Simulation summary

DFT-PBE run on Li2TaNbO6 (space group R3, no. 146) finished: average volume per atom = 11 Å3/atom
PET-OMat-S (machine-learned potential) run on Ru3Si2 (space group P-6m2, no. 187) finished: average volume per atom = 15 Å3/atom
DFT-PBEsol run on Sn2GeSi (space group R3m) finished: average volume per atom = 28 Å3/atom
DFT-r2SCAN run on CaHfH6 (space group R-3m, no. 166) finished: average volume per atom = 8 Å3/atom
SCAN run on CsCl-type CsI (space group Pm-3m), -3.6% biaxial strain in the (110) plane finished: average volume per atom = 46 Å3/atom [experiment: unstrained CsI (Pm-3m): volume = 47.62 Å³/atom (diffraction)]
DFT-PBE run on HfZrN2 (space group P-6m2, no. 187), under uniaxial strain of +3.6% in the [0001] direction finished: average volume per atom = 12 Å3/atom
DFT-PBE run on chalcopyrite-type zinc silicon phosphide finished: average volume per atom = 19 Å3/atom
AM05 run on Al3P2As (space group P3m1, no. 156) finished: average volume per atom = 21 Å3/atom